[r²SCAN] B5P3As2 in R3m, +1% biaxial strain in the (0001) plane: lattice constant a = 3.310 Å, lattice constant c = 40.08 Å, density = 3.888 g/cm³, mean distance to the nearest neighbour = 1.989 Å, shortest distance from P to its first shell of neighbours = 1.949 Å, longest distance from P to its first shell of neighbours = 2.015 Å
[PBE] ordered Ga0.5Al0.5P in R3m, -3% (0001) biaxial strain: volume = 20.2 Å³/atom
[HSE06] AgLiO in R3m: computed band gap = 0.00 eV
[PBE+D3(BJ)] rhombohedral Sb2Se3 in R-3m (remark: without LO-TO splitting): top optical phonon = 207 cm-1; vs measured: Sb2Se3 (Pnma): highest zone-centre phonon = 213 cm⁻¹ (at 300 K, by Raman spectroscopy, on a single crystal)